Task: estimate the DFT (r2SCAN) result for FeV$_{2}$B$_{2}$ [P4/mbm, No. 127].
Answer: net magnetization 0.0 Bohr magnetons per atom

Task: estimate the r2SCAN+rVV10 result for β-InSe.
Answer: net magnetization 0.0 Bohr magnetons per atom

Q: What does r2SCAN+rVV10 give for Pt$_{2}$AgSe$_{3}$ [P$\bar{3}$m1, No. 164]?
A: The net magnetization is 0.0 Bohr magnetons per atom.

Task: estimate the r2SCAN+rVV10 result for CuInSnS4 [Imma].
Answer: net magnetization 0.0 Bohr magnetons per atom

Task: estimate the DFT (r2SCAN) result for Pt$_{3}$Sm$_{2}$Ge$_{5}$ [Ibam, No. 72] (remark: 4f moments left out).
Answer: net magnetization 0.0 Bohr magnetons per atom

Task: estimate the DFT (r2SCAN) result for MnNa$_{2}$O$_{3}$ [C2/m, No. 12].
Answer: net magnetization 0.0 Bohr magnetons per atom

Task: estimate the optB86b-vdW result for TeBr [C2/m].
Answer: net magnetization 0.0 Bohr magnetons per atom

Task: estimate the DFT (r2SCAN) result for MnPbF$_{6}$ [Fm$\bar{3}$m, No. 225].
Answer: net magnetization 0.0 Bohr magnetons per atom

Task: estimate the DFT (r2SCAN) result for Co$_{8}$H [R$\bar{3}$m, No. 166].
Answer: net magnetization 0.0 Bohr magnetons per atom

Q: What does DFT (r2SCAN) give for MnB$_{4}$ [Im$\bar{3}$m, No. 229]?
A: The net magnetization is 0.0 Bohr magnetons per atom.

Q: What does DFT (r2SCAN) give for SnFe$_{3}$ [Pm$\bar{3}$m, No. 221]?
A: The net magnetization is 2.0 Bohr magnetons per atom.
Experimentally, SnFe3 (P63/mmc) has a saturation moment per atom of 1.7 μB (single crystal, 2 K, SQUID magnetometry).

Q: What does hybrid DFT (HSE06) give for V$_{5}$CuO$_{12}$ [C2, No. 5] (remark: the magnetic order is undecided)?
A: The net magnetization is 0.1 Bohr magnetons per atom.

Task: estimate the DFT (r2SCAN) result for V3Te4 [C2/m] (remark: the magnetic order is undecided).
Answer: net magnetization 1.0 Bohr magnetons per atom

Q: What does r2SCANh give for o-MgB$_{12}$C$_{2}$?
A: The net magnetization is 0.0 Bohr magnetons per atom.

Q: What does r2SCAN+U give for TiO$_{2}$ [P$\bar{3}$1m, No. 162]?
A: The net magnetization is 0.0 Bohr magnetons per atom.

Q: What does r2SCAN+U+rVV10 give for VB$_{2}$F$_{8}$ [C2/m, No. 12] (remark: the magnetic order is undecided)?
A: The net magnetization is 0.3 Bohr magnetons per atom.